Formula, Symmetry, Theory, Result, lab value
Li2SrVCl6, "R3, #146", r2SCAN+U, magnetic moment at the V site 2.52 μB, -
CsNpV2O8, "C2/m, #12", DFT (r2SCAN), magnetic moment at the Np site 1.77 μB, -
Rb2AmCl5, "Pnma, #62", r2SCAN+rVV10, magnetic moment at the Am site 5.76 μB, -
Co2Te3, "R-3c, #167", DFT (r2SCAN), magnetic moment at the Co site 1.14 μB; magnetic moment at the Te site -0.05 μB, -
Fe3CrSn2(PO4)6, "R3, #146", r2SCAN+U, magnetic moment at the Cr site -2.35 μB, -
Hg2PuF8, "I-4, #82", r2SCAN+U, magnetic moment at the Pu site 3.51 μB, -
MnNbTe5, P21/m, r2SCAN+rVV10, magnetic moment at the Mn site 3.89 μB; magnetic moment at the Nb site 0.13 μB, -
KFeNbTe3, "P2_1/m, #11", r2SCAN+rVV10, magnetic moment at the Fe site 2.95 μB; magnetic moment at the Nb site -0.70 μB, -
CrC3N3H6S6, R-3, r2SCAN+rVV10, magnetic moment at the Cr site 2.71 μB, -
Na6PuO6, R-3, r2SCAN+U, magnetic moment at the Pu site 2.20 μB; magnetic moment at the O site -0.09 μB, -
Mg2Co3O8, "P6_3mc, #186", r2SCAN+U, magnetic moment at the Co site 0.82 μB, -
MnF3, C2/c, r2SCAN+U, magnetic moment at the Mn site 3.30 μB, "ordered moment 4 μB (monoclinic, for Mn, neutron diffraction)"
La6NiGe2S14, "P3, #143", DFT (r2SCAN), magnetic moment at the Ni site 1.45 μB, -
chromium antimony trisulfide, "Pnma, #62", r2SCAN+rVV10, magnetic moment at the Cr site 2.75 μB, "ordered moment 2.37 μB (for Cr, neutron powder diffraction)"
NaGdCu2F8, "I422, #97", DFT (r2SCAN), magnetic moment at the Gd site 6.87 μB; magnetic moment at the Cu site -0.77 μB; magnetic moment at the F site -0.06 μB, -
Ba2YbTaO6, "I4/m, #87", DFT (r2SCAN), magnetic moment at the Yb site 0.94 μB, -
Hf3Zr3CoGa2, "P-62m, #189", DFT (r2SCAN), magnetic moment at the Hf site 0.04 μB; magnetic moment at the Zr site 0.06 μB; magnetic moment at the Co site 0.12 μB, -
NaSrZnF6, "P312, #149", DFT (r2SCAN), magnetic moment at the Zn site 0.28 μB; magnetic moment at the F site 0.12 μB, -
TiNb2Te4, "C2/m, #12", DFT (r2SCAN), magnetic moment at the Ti site 1.11 μB, -
Cm2SiBr2, "P-3m1, #164", r2SCAN+rVV10, local magnetic moment on Cm 6.78 μB; magnetic moment at the Si site -0.15 μB, -
VWFe4, "P-3m1, #164", DFT (r2SCAN), magnetic moment at the V site -2.08 μB; magnetic moment at the W site 0.13 μB, -
BiCrSe3, "P2_1/m, #11", r2SCAN+rVV10, magnetic moment at the Cr site 3.01 μB, -
Na2CaPuF8, I-4m2, r2SCAN+U, magnetic moment at the Pu site 3.58 μB, -
Ca2IrO4, I41/acd, DFT (r2SCAN), magnetic moment at the Ir site 0.47 μB, -